Simulation summary

At the HISS level, rhombohedral BaZrN2 (R-3m, #166) shows a mean atomic volume of 15.6 Å³ per atom.

According to PET-MAD-S 1.6 (machine-learned potential), tetragonal GeSnC (I4_1md, #109) has a mean atomic volume of 18.0 Å³ per atom.

At the mBEEF level, tetragonal PtNi3Ge2 (P4mm, #99) shows a mean atomic volume of 12.6 Å³ per atom.

At the r2SCAN level, Cu2Ni3Sn2 (C2/m) (+1.5% biaxial strain in the (001) plane) shows a mean atomic volume of 15.9 Å³ per atom.

At the PBEsol level, orthorhombic Li2RhO3 (Immm, #71) shows a mean atomic volume of 8.7 Å³ per atom.

According to r2SCAN, tetragonal Mg3Y4Ga (P4/mmm, #123) (+4.5% biaxial strain in the (001) plane) has a mean atomic volume of 27.3 Å³ per atom.

According to r2SCAN+D3(BJ), orthorhombic CuBi (Pmma, #51) (-2% biaxial strain in the (001) plane) has a mean atomic volume of 20.9 Å³ per atom.

At the GAM level, Cd2Be4Se3Te3 (P3m1) (+2.4% biaxial strain in the (0001) plane) shows a mean atomic volume of 26.2 Å³ per atom.

At the LDA level, hexagonal InSb (P6_3/mmc, #194) shows a mean atomic volume of 26.7 Å³ per atom. Measurements on InSb (F-43m) find a volume of 34.12 Å³/atom (diffraction).

According to LDA, chalcopyrite MgSiAs2 (I-42d) has a mean atomic volume of 23.2 Å³ per atom.

According to HSE06, Y2SnTe4 (P1) (Cm order) has a mean atomic volume of 35.1 Å³ per atom.

According to PBEsol, monoclinic Au8Ag3 (C2/m, #12) (-3% biaxial strain in the (001) plane) has a mean atomic volume of 16.7 Å³ per atom.

At the PBEsol level, tetragonal Ru3Ni2Cu (P4mm, #99) (-2.25% biaxial strain in the (001) plane) shows a mean atomic volume of 12.0 Å³ per atom.

At the LDA level, C8H6Se2 (P21/c) (at 3 GPa) shows a mean atomic volume of 9.7 Å³ per atom.

According to LDA, tetragonal AgCd2InSe4 (I-42m, #121) has a mean atomic volume of 26.7 Å³ per atom.

According to r2SCAN, monoclinic Mg2Ru2Ga3 (C2/m, #12) has a mean atomic volume of 16.3 Å³ per atom.

According to PET-MAD-S 1.6 (machine-learned potential), rhombohedral InGa6As7 (R3m, #160) (-1.6% biaxial strain in the (0001) plane) has a mean atomic volume of 23.1 Å³ per atom.

According to PBEsol, gamma-Ti3O5 (-1.2% uniaxial strain along [100]) has a mean atomic volume of 10.4 Å³ per atom. Experimentally, unstrained Ti3O5 (C2/c) has a volume of 10.68 Å³/atom (300 K, diffraction).

At the GFN1-xTB (tight binding) level, orthorhombic B6NP5 (Pmm2, #25) shows a mean atomic volume of 10.9 Å³ per atom.

According to PBEsol, tetragonal CdCuZn2Se4 (I-42m, #121) has a mean atomic volume of 23.0 Å³ per atom.

According to MS-B86bl, cubic Hf3GaC (Pm-3m, #221) has a mean atomic volume of 17.3 Å³ per atom.

According to PET-MAD-S 1.6 (machine-learned potential), orthorhombic BeHgC2N4 (C222, #21) has a mean atomic volume of 12.8 Å³ per atom.

At the r2SCAN level, orthorhombic Co5Pb (Cmmm, #65) (spins ferromagnetic) (remark: doubtful: it relaxed to a cell whose proportions differ from the given one's by over 8%) shows a mean atomic volume of 13.1 Å³ per atom.

According to PBEsol, cubic Mn3Pt (Pm-3n, #223) (spins up-up-down) has a mean atomic volume of 12.3 Å³ per atom. Measurements on Mn3Pt (Pm-3m) find a volume of 14.08 Å³/atom (diffraction).